First-principles data

r2SCAN+rVV10 gives scandium hafnium sulfide (ScHf3S6) (space group C2/m, no. 12) a formation energy of -1.90 eV per atom.
r2SCAN meta-GGA gives barium bismuth oxide (BaBi7O) (space group P-3m1, no. 164) an average volume per atom of 35.0 Å³ per atom.
r2SCAN meta-GGA gives lithium tantalum iron silicide (LiTaFe2Si2) (space group P-3m1, no. 164) a G of 75 GPa and an E of 175 GPa.
HSE06 hybrid DFT predicts that Cu2GeO3 (space group Ama2, no. 40) has a calculated VBM–CBM gap of 2.43 eV.
r2SCAN meta-GGA gives scandium technetium carbide (ScTcC2) (space group P6_3/mmc, no. 194) a G of 178 GPa and an E of 437 GPa.
r2SCAN+rVV10 predicts that MgSb2S4 (space group Pnma, no. 62) has a net spin moment of 0.00 μB per atom.
r2SCAN+rVV10 predicts that a (010) slab of stibioclaudetite (SbAsO3) (space group P2_1/c, no. 14) has a surface energy per unit area of 0.20 J/m².
r2SCAN meta-GGA gives the IrOsGeP3(010) surface (space group Pm, no. 6) a surface energy per unit area of 1.66 J/m².
r2SCAN meta-GGA gives MgCaNaSbTe (space group P3m1, no. 156) a net spin moment of 0.00 μB per atom.
r2SCAN meta-GGA gives sodium hafnium fluoride (Na2HfF6) (space group P-62m, no. 189) a formation energy of -3.67 eV per atom.
Meep, on PBEsol predicts that Sc4MgHfOs4 intermetallic (space group P4/m, no. 83) (gap: HSE06, wavelength: 365, period: 100, width: 30, height: 150) has a wire-grid polarizer extinction ratio at 365 nm of 41.1 dB and an optical transmission through the wire-grid polarizer (WGP) at 365 nm of 63 %.
Experiment gives Ga2Te5 (I4/m) a smallest direct gap of 1.36 eV (film, optical absorption corrected for scattering). HSE06 hybrid DFT predicts that Ga2Te5 (space group I4/m) has a calculated minimum direct band gap of 1.55 eV.
r2SCAN meta-GGA predicts that calcium zirconium nitride (Ca4ZrN3) (space group P2_1/m, no. 11) has a G of 24 GPa and an E of 64 GPa.
r2SCAN meta-GGA predicts that a (111) slab of HfPtZn2 intermetallic (space group Fm-3m, no. 225) has a surface energy per unit area of 1.76 J/m².
r2SCAN meta-GGA predicts that calcium nickel aluminum arsenide (CaNiAl4As2) (space group R-3m, no. 166) has a G of 56 GPa and an E of 135 GPa.
r2SCAN+rVV10 gives GeTeCl2 (space group P2_1/m, no. 11) a photon-energy span of the optically clear window above the lowest-lying plasmon mode of 0.00 eV, a width of the energy window where the principal components of Re ε differ in sign of 0.54 eV, a chroma of 12, a lightness index L* of 64, an a* (redness/greenness) of -4 and a b* component in CIE L*a*b* color space of 11.
r2SCAN+rVV10 gives Ga4O2F10 (space group C2/m, no. 12) an average volume per atom of 11.6 Å³ per atom.
r2SCAN+rVV10 gives Ga8Sn3Te17 (space group Pm) an average volume per atom of 32.2 Å³ per atom.
r2SCAN meta-GGA predicts that lanthanum copper nitride (La3CuN3) (space group P4/mmm, no. 123) has an average volume per atom of 17.8 Å³ per atom.
r2SCAN meta-GGA predicts that Cu3Sb (space group P63/mmc) has an average volume per atom of 14.6 Å³ per atom.
r2SCAN meta-GGA gives magnesium cobalt oxide (MgCo2O4) (space group P4_122, no. 91) a crystallographic density Dx of 5.07 g/cm³, a formation energy with respect to competing phases of 79 meV per atom and an E_coh of 4.98 eV per atom.
r2SCAN meta-GGA predicts that thenardite-type Cd2SiO4 has a formation energy of -2.07 eV per atom.
r2SCAN meta-GGA gives strontium tin fluoride (SrSnF4) (space group P4/nmm, no. 129) a G of 11 GPa and an E of 29 GPa.
r2SCAN meta-GGA gives RbKPdP2 (space group Cmcm) a λ (r2SCAN, 0.1 holes/atom) of 0.90, an ω_log (r2SCAN, 0.1 holes/atom) of 9.0 meV, an anisotropic Tc at a doping of 0.1 holes per atom (r2SCAN) of 6.2 K and a r2SCAN superconducting transition temperature at a doping of 0.1 holes per atom of 6.0 K.